1. Ba3GeO5 (I4/mcm): MACE-MPA-0 (machine-learned potential) atomic volume 18.2 A^3/atom
2. In5P2As3 (R3m): MACE-MPA-0+D3(BJ) (machine-learned potential) atomic volume 27.6 A^3/atom
3. cubic Mn<sub>6</sub>MgInC<sub>2</sub> (Fm-3m): PBEsol atomic volume 11.4 A^3/atom
4. rhombohedral ordered In<sub>0.5</sub>Ga<sub>0.5</sub>P<sub>0.5</sub>Sb<sub>0.5</sub> (R3m): MACE-MPA-0 (machine-learned potential) atomic volume 28.7 A^3/atom
5. GeBiSbTe4 (R3m): rev-vdW-DF2 atomic volume 31.9 A^3/atom
6. In3AlN4 (C2/m): GFN1-xTB (tight binding) atomic volume 13.3 A^3/atom
7. orthorhombic TiIrSi<sub>2</sub> (Pmn2<sub>1</sub>): PET-OMat-S (machine-learned potential) atomic volume 14.2 A^3/atom
8. InGaSb2 (C222): SevenNet-0 (machine-learned potential) atomic volume 26.5 A^3/atom
9. marcasite-type RuAs<sub>2</sub> (Pnnm): PET-OMat-S (machine-learned potential) atomic volume 17.2 A^3/atom; vs measured: volume 16.61 Å³/atom (diffraction)
10. tetragonal InBAs<sub>2</sub> (P-4m2): MACE-MPA-0 (machine-learned potential) atomic volume 20.9 A^3/atom
11. wurtzite ZnO (P63mc): PW91 atomic volume 12.3 A^3/atom; vs measured: volume 11.90 Å³/atom (298 K, diffraction)
12. monoclinic ordered Sb<sub>2</sub>S<sub>0.5</sub>Se<sub>0.5</sub>Te<sub>2</sub> (Pm): PET-OMat-S+D3(BJ) (machine-learned potential) atomic volume 29.4 A^3/atom
13. Sr4SSe3 (R-3m): PBEsol atomic volume 29.0 A^3/atom
14. orthorhombic ordered Ga<sub>0.8</sub>Al<sub>0.2</sub>Sb (Imm2): r2SCAN atomic volume 29.0 A^3/atom
15. cubic Ca<sub>6</sub>N<sub>2</sub>BiSb (Fm-3m): PET-OMAD-S+D3(BJ) (machine-learned potential) atomic volume 21.4 A^3/atom
16. orthorhombic CSi<sub>3</sub> (Fmm2): PBE atomic volume 15.7 A^3/atom
17. tetragonal ordered Sn<sub>0.5</sub>Ge<sub>2.5</sub>N<sub>4</sub> (I-4): PBEsol atomic volume 11.9 A^3/atom
18. Sr2CoMnO5 (P4/mmm): PBE atomic volume 12.6 A^3/atom
19. tetragonal Ba<sub>2</sub>NbSnO<sub>6</sub> (P4/mmm): MACE-MPA-0 (machine-learned potential) atomic volume 14.8 A^3/atom
20. rock-salt SrSe: LAK atomic volume 31.6 A^3/atom; vs measured: volume 30.23 Å³/atom (diffraction)
21. trigonal Mg<sub>6</sub>Te<sub>5</sub>Se (P31m): PET-OMat-S (machine-learned potential) atomic volume 33.1 A^3/atom
22. monoclinic TiMoS<sub>4</sub> (Cm): PBE+D3(BJ) atomic volume 17.3 A^3/atom
23. orthorhombic ordered NiSi<sub>0.5</sub>Ge<sub>0.5</sub> (Pmc2<sub>1</sub>): PET-OMat-S (machine-learned potential) atomic volume 12.9 A^3/atom
24. orthorhombic ordered Sc<sub>0.6</sub>Ga<sub>0.2</sub>In<sub>0.2</sub>N (Fmm2): r2SCAN atomic volume 11.4 A^3/atom
25. Cs2PdHgI3Cl3 (Fmm2): PBE atomic volume 39.3 A^3/atom
26. orthorhombic HfTaSi (Ima2): SevenNet-l3i5 (machine-learned potential) atomic volume 17.4 A^3/atom
27. orthorhombic CoNiGe<sub>2</sub> (Pmn2<sub>1</sub>): PBE atomic volume 13.5 A^3/atom
28. α-GeTe (R3m): PBEsol atomic volume 26.0 A^3/atom; vs measured: GeTe (Fm-3m): volume 26.81 Å³/atom (diffraction)
29. trigonal MnTiSb<sub>2</sub> (P-3m1): MACE-MPA-0 (machine-learned potential) atomic volume 21.1 A^3/atom
30. trigonal Mg<sub>3</sub>ZnCd<sub>2</sub>Te<sub>6</sub> (P31m): PBEsol atomic volume 32.7 A^3/atom
31. BiCrO3 (R32): MACE-MPA-0+D3(BJ) (machine-learned potential) atomic volume 13.2 A^3/atom; vs measured: BiCrO3 (C2/c): volume 11.77 Å³/atom (80 K, diffraction)
32. monoclinic AlPO<sub>4</sub> (P2<sub>1</sub>): PET-MAD-S 1.6 (machine-learned potential) atomic volume 15.4 A^3/atom; vs measured: AlPO4 (P3121): volume 12.86 Å³/atom (diffraction)